DFT results

Compound & Symmetry & Case & Functional & Cell volume per atom [A^3/atom] & experiment \\
\hline
TiMo & Cmmm & - & GGA-PBEsol & 15 & - \\
ordered KCl₀.₈Br₀.₂ & R3̄m & - & GGA-PBEsol & 31 & - \\
6H-carborundum & P6₃mc & started as P63mc & GGA-PBEsol & 10 & volume 10.36 Å³/atom (6-layer polytype, diffraction) \\
lead(II) selenide & Cmcm & - & LDA & 27 & PbSe (Fm-3m): volume 28.45 Å³/atom (120 K, diffraction) \\
15R-zinc(II) sulfide & R3m & +1% uniaxial strain along [1-100] & Stillinger-Weber (force field) & 20 & unstrained ZnS (15-layer polytype, R3m): volume 19.85 Å³/atom (diffraction) \\
YTiSi & P4/nmm & - & MACE-MPA-0 (machine-learned potential) & 20 & - \\
CsKMgSe2 & P-4m2 & - & GGA-PBEsol & 34 & - \\
h-boron nitride & P6₃/mmc & -2% uniaxial strain along [11-20] & GFN1-xTB (tight binding) & 9 & unstrained BN (P63/mmc): volume 9.04 Å³/atom (diffraction) \\